[HSE12] Ti₄RhAu₃ [I4/mmm]: calculated Eg = 0.00 eV
[r2SCAN+rVV10] Na₂CdPb [F4̄3m]: calculated Eg = 0.00 eV
[HSE06] HfTaVC₂ [C2]: calculated Eg = 0.00 eV
[HISS] V₂SnWS₈ [Pmm2]: calculated Eg = 0.00 eV
[HISS+SOC] Y₆WO₁₂ [R3̄]: calculated Eg = 5.15 eV
[HSE06] HfTiVSi₆ [Cm]: calculated Eg = 0.00 eV
[SOGGA] VTe2 [P-6m2]: calculated Eg = 0.00 eV
[r2SCAN] TiTa₂Mo₃ [Cmm2]: calculated Eg = 0.00 eV
[HSE06] CaPAs [P21/m]: calculated Eg = 0.00 eV
[BLYP] MgPdCuGa [F4̄3m]: calculated Eg = 0.00 eV
[LDA] V6RuMo [Amm2]: calculated Eg = 0.00 eV
[HSE12s] MgTiPtIr [F4̄3m]: calculated Eg = 0.00 eV
[BEEF-vdW] stannite silver zinc tin sulfide, +1% biaxial strain in the (001) plane: calculated Eg = 0.32 eV
[HSE06] PtAgCu2 [P4mm], on the lattice of NiAgCu2: calculated Eg = 0.00 eV
[HISS] InSbTe₃ [Cm] (remark: doubtful): calculated Eg = 0.36 eV
[HISS+SOC] BaCaMo₄O₈ [Amm2]: calculated Eg = 0.00 eV
[HSE06] Fe2C [I4/mcm], on the lattice of Fe2B: calculated Eg = 0.00 eV
[DSH] Ag₂AuTlTiS₄ [P4̄2m]: calculated Eg = 2.71 eV
[PBEsol+SOC] LaPt₂Si₂ [I4/mmm]: calculated Eg = 0.00 eV; vs experiment: LaPt2Si2 (P4/nmm): band gap 0 eV (a metal, no gap)
[HSE12] In3GaS3Se3 [R3], -3% biaxial strain in the (0001) plane, other dimensions held: calculated Eg = 1.03 eV
[r2SCAN] Ag₂SiS₃ [Imm2]: calculated Eg = 0.95 eV
[r2SCAN] Ba₂MgCd₃Ge₄ [C222], -0.5% biaxial strain in the (001) plane: calculated Eg = 0.00 eV
[GW (G0W0 from r2SCAN)] Rb₃NbSeTe₃ [R3m], +1.2% biaxial strain in the (0001) plane: calculated Eg = 2.69 eV
[HSE06] TiO₂ (titanium dioxide) [Pna2₁]: calculated Eg = 5.00 eV; vs experiment: TiO2 (tetragonal): band gap 3.1 eV